DFT results

ordered Zr0.25Ti0.75N in Cmmm, #65 by HSE06 → theoretical energy band gap 0.00 eV
Ba4BiInO8 in Cmmm, #65 by r2SCAN → enthalpy of formation -2.37 eV per atom
Sr3B2S6 in C2/c, #15 by r2SCAN → enthalpy of formation -1.62 eV per atom
MgSc5N6 in C2/m, #12 by r2SCAN → net spin moment 0.00 μB/atom
orthorhombic TiNiSi(013) surface in Pnma, #62, spin-unpolarized by r2SCAN → work function φ 4.41 eV
NaPO3 in P-1, #2 by r2SCAN → average volume per atom 12.6 Å³ per atom [lab value: NaPO3 (P21/c): volume = 13.00 Å³/atom (diffraction)]
La4Bi2O in I4/mmm, #139 by r2SCAN → net spin moment 0.00 μB/atom
Y16WMo15O48(112) surface in P-1, #2 by r²SCAN+U → surface formation energy 1.59 J m-2
Ge4TeSe3 in Pmn21 by r²SCAN+rVV10 → average volume per atom 24.2 Å³ per atom
ordered Sc0.75Ga0.25N in Pm-3m, #221 by r²SCAN+rVV10 → bulk elastic modulus 215 GPa
BaNi2Ge2 in I4/mmm, (001) surface by BEEF-vdW, on RPBE's structures → H adsorption energy (BEEF-vdW) 0.14 eV, S adsorption energy (BEEF-vdW) -1.80 eV, BEEF-vdW adsorption energy of H relative to that of S 1.94 eV
AlCrO3 in R-3, #148 by r2SCAN → enthalpy of formation -2.85 eV per atom
VSe5(021) surface in Cmcm, #63 by r²SCAN+rVV10 → surface formation energy 0.29 J m-2
Ti8NiCu3 in P4/mmm by r2SCAN (remark: the magnetic order is undecided) → site magnetic moment (max.) 0.25 Bohr magnetons, volume magnetization μ0M 0.00 T, modulus of the electron spin polarization P(EF) 0.00 %, min(E_non-FM) − EFM -4 meV per magnetic atom
GdIrIn in P-62m, #189 by r2SCAN → majority-minus-minority spin polarisation of the current 0.00 %, lowest Drude plasma frequency in any crystal direction 2.05 eV, largest plasma energy ħω_p along any direction 3.17 eV, resistivity–mean free path product 25.4 10⁻¹⁶ Ω m², ρλ figure of merit along the optimum axis 16.3 10⁻¹⁶ Ω m², ρλ along the worst axis 35.2 10⁻¹⁶ Ω m²
KIn2Sb2 in C2/m by r²SCAN+rVV10 → enthalpy of formation -0.34 eV per atom
TiTaSbO6 in Cc, #9 by r²SCAN+U → average volume per atom 12.3 Å³ per atom
Nb2Mn3Ir in P6_3/mmc, #194 by r2SCAN → net spin moment 0.00 μB/atom
FeRh3 in I4/mmm, #139 by r2SCAN (remark: the magnetic order is undecided) → site magnetic moment (max.) 3.33 Bohr magnetons, volume magnetization μ0M 0.00 T, modulus of the electron spin polarization P(EF) 0.00 %
Sc2BiSe in P-6m2, #187 by r2SCAN → D_calc 6.49 g/cm3, decomposition energy (negative if stable) 64 meV per atom, cohesive energy 4.49 eV per atom, total DOS at the Fermi energy 0.50 per eV per atom
MgPtO3 in R3c by r2SCAN → net spin moment 0.00 μB/atom
HoPdSn in P-62m, #189, neutral vacancy on the Sn sublattice by r2SCAN (remark: 4f moments left out) → ΔM_tot per vacancy 0.00 Bohr magnetons
Zr2Ti2GaC3 in P6_3/mmc, #194, interstitial H by r2SCAN → binding energy of a single interstitial H atom 0.19 eV, excess volume of the cell with one added H atom over the pristine cell 0.0 Å3, change in the cell's net magnetic moment due to a single hydrogen interstitial 0.00 Bohr magnetons
Hg2WO4 in C2/c, #15 by HSE06 → theoretical energy band gap 2.99 eV